We ran HSE06 on orthorhombic europium manganese oxide EuMnO₃ (Pnma, #62) and found that its a is 5.905 angstrom, its lattice constant b is 7.395 angstrom and its length of lattice vector c is 5.361 angstrom. When EuMnO3 (Pnma) is measured, a = 5.866, b = 7.448, c = 5.34 Å (diffraction, on the paper's own axes).

We ran r2SCAN+rVV10 on K2Hg(CN)4 (Fd-3m) and found that its a is 12.714 angstrom. In the lab, it shows a = 12.79 Å (H1_1 (spinel type), diffraction).

We ran LAK on Ba2SmInSe5 (Cmc21) and found that its a is 4.371 angstrom, its lattice constant b is 19.411 angstrom and its length of lattice vector c is 13.642 angstrom. In the lab, Ba2SmInSe5 (Cmc21) shows a = 4.287, b = 18.805, c = 13.25 Å (153 K, diffraction, on the paper's own axes).

We ran PBEsol on L12 CrPt₃ and found that its a is 3.862 angstrom. When it is measured, a = 3.873 Å (diffraction).

We ran r2SCAN0 on tiemannite (HgSe) and found that its a is 6.137 angstrom. In experiments on it, a = 6.08 Å.

We ran BEEF-vdW on thiospinel CuRh₂S₄ and found that its a is 9.931 angstrom. Experimentally, it has a = 9.72 Å (spinel).

We ran vdW-DF-cx on rutile ZnF2 (P42/mnm) and found that its a is 4.733 angstrom and its length of lattice vector c is 3.143 angstrom. As measured, ZnF2 (P42/mnm) has a = 4.703, c = 3.134 Å (296 K).

When NaCl-type InTe is calculated with B3LYP, the a is 6.390 angstrom. In experiments on InTe (Fm-3m), a = 6.154 Å (NaCl type, metastable, retained from high pressure, X-ray powder diffraction).

We ran PBE on witherite (BaCO₃) and found that its a is 6.577 angstrom, its lattice constant b is 5.349 angstrom and its length of lattice vector c is 8.949 angstrom. Experimentally, it has a = 6.436, b = 5.31, c = 8.912 Å (298 K, diffraction, on the paper's own axes).

When orthorhombic NiSO₄ (Cmcm, #63) is calculated with vdW-DF3-opt2, the a is 5.183 angstrom, the lattice constant b is 7.828 angstrom and the length of lattice vector c is 6.260 angstrom. Experiment gives it a = 5.155, b = 7.842, c = 6.338 Å (diffraction, on the paper's own axes).

We ran RPBE on khatyrkite (CuAl₂) and found that its a is 6.100 angstrom and its length of lattice vector c is 4.921 angstrom. In experiments on it, a = 6.062, c = 4.89 Å (tetragonal).

When Fe3P (I-4) is calculated with HSEsol, the a is 9.115 angstrom and the length of lattice vector c is 4.460 angstrom. In the lab, Fe3P (I-4) shows a = 9.11, c = 4.458 Å (D0_e).